Calculated properties

Compound; Symmetry; System; lab value; Method; Remark; Result
calcium cobalt oxide (CaCo2O4); Pnma; -; -; r²SCAN+rVV10; -; compression modulus 224 GPa
Ca3Mg2O2N2; R-3m; -; -; DFT-HSE06; without LO-TO splitting; ω_max(Γ) 557 cm-1
GaGe6Sb; I-42m; -; -; DFT-r2SCAN; -; "rigidity modulus 46 GPa; modulus of elasticity 111 GPa"
titanium niobium oxide (TiNbO2); R-3m; -; -; DFT-r2SCAN; the magnetic order is undecided; net magnetization 0.0 μB per atom
barium strontium telluride (Ba2SrTe3); Immm; -; -; DFT-r2SCAN; -; computed energy band gap 2.0 eV
Sc2GaGeO2; P-4m2; -; -; DFT-PBEsol; -; average volume per atom 15 Å³/atom
LiZr3N4; I4/mmm; -; -; DFT-r2SCAN; -; E_f -1.8 eV atom⁻¹
LiP; P3221; -; LiP (P21/c): volume 15.58 Å³/atom (diffraction); r²SCAN+D4; -; average volume per atom 16 Å³/atom
Li-Ni-Ir-Zn compound Li3NiIr5Zn; Amm2; (101) facet, spin polarization neglected; -; DFT-r2SCAN; -; E_surf 1.6 J m-2
lanthanum nickel manganese oxide (La2NiMnO6); P2_1/c; double counting: following, bands: r2scan, kelvin: 600, wavelength: 633; -; r²SCAN+DMFT at 600 K with no U on the anions, paramagnetic, at long wavelengths; -; long-wavelength refractive index from DMFT 2.36
AgGaSnSiP4; I-4; -; -; DFT-HSE06; -; computed energy band gap 1.0 eV
La3Au3BiSb3; R3c; temperature: 900, bands: hse06, carriers: holes, doping: 19; -; AMSET without the carriers' screening of phonons (r²SCAN's bands fitted to HSE06's, with spin-orbit coupling); -; "Seebeck coefficient calculated with AMSET at 900 K and a hole concentration of 10¹⁹ cm⁻³ 282 μV K⁻¹; (S²σ)_max for hole doping (AMSET, T = 900 K) 37.8 μW/(cm K²); maximum p-type power factor along the best axis at 900 K from AMSET 41.0 μW/(cm K²); p-type power factor anisotropy at 900 K (AMSET, best-axis peak over worst-axis value at the same doping) 1.1; peak p-type ZT at 900 K with an assumed lattice thermal conductivity 1.95"
barium zirconium chloride (BaZrCl6); R-3; -; -; r²SCAN+rVV10; -; E_f -2.5 eV atom⁻¹
Ga2Al7As9; P63cm; carriers: electrons; -; DFT-HSE06; -; "HSE06 minimum same-k energy spacing from the lowest conduction band to the next near the conduction band minimum (up to 5 eV) 0.00 eV; limited electron density-of-states effective mass (HSE06) 0.20 mₑ"
Al6O3(PO4)4; C2; -; -; DFT-r2SCAN; -; "rigidity modulus 37 GPa; modulus of elasticity 88 GPa"
potassium mercury chloride (KHgCl3); Pnma; gap: G0W0; -; the Bethe-Salpeter equation (on r²SCAN's bands); -; "BSE binding energy of the lowest singlet exciton 0.644 eV; energy of the first bright exciton relative to the lowest singlet exciton 19 meV; energy of the first non-dark singlet exciton relative to the lowest singlet 19 meV; total oscillator strength f_tot of the first bright exciton 0.57 per nm³; oscillator strength of the first bright exciton along its strongest polarization direction 1.7 per nm³; singlet–triplet energy gap ΔEST 836.6 meV"
zinc manganese tungsten nitride (ZnMn2WN4); P-42m; temperature: 300; -; DFT-HSE06; without scattering by spins; "phonon thermal conductivity in the direction of highest conductivity at 300 K from HSE06 Boltzmann transport calculations 33.36 W/m-K; average lattice thermal conductivity without isotope scattering at 300 K from the Boltzmann transport equation using HSE06 34.70 W/m-K; lattice thermal conductivity along the a axis at 300 K from the Boltzmann transport equation with HSE06 33.36 W/m-K; HSE06-BTE κl ∥ b at 300 K 33.36 W/m-K; lattice thermal conductivity along the c axis at 300 K (BTE, HSE06) 32.40 W/m-K"
GaSb3O6; P2_1/c; -; -; r²SCAN+rVV10; -; E_f -1.6 eV atom⁻¹
Tl3Sc3Te2Se4; C2/m; temperature: 300; -; Boltzmann equation in PET-MAD, on a structure that the potential relaxed and DFT didn't; -; phonon ⟨Γ/ω⟩ at 300 K (MLIP, BTE) 8.00 %
LuRuSi3; I4mm; -; -; DFT-r2SCAN; -; compression modulus 133 GPa
HgZn2Sb3; P21/c; -; -; DFT-r2SCAN; -; net magnetization 0.0 μB per atom
zinc beryllium sulfide (ZnBeS2); I-42d; -; -; a fit to the RPA's screening (on r²SCAN's bands); -; screening parameter 1.32 Å⁻¹
magnesium zirconium nitride (MgZrN2); P3m1; -; -; DFT-HSE06; -; "computed Eg (direct) 4.18 eV; mass per unit volume 4.73 g/cm^3; E_hull (compound itself excluded from the hull) 97 meV/atom"
calcium lead telluride (Ca3PbTe4); Pm-3m; -; -; r²SCAN+rVV10; -; average volume per atom 33 Å³/atom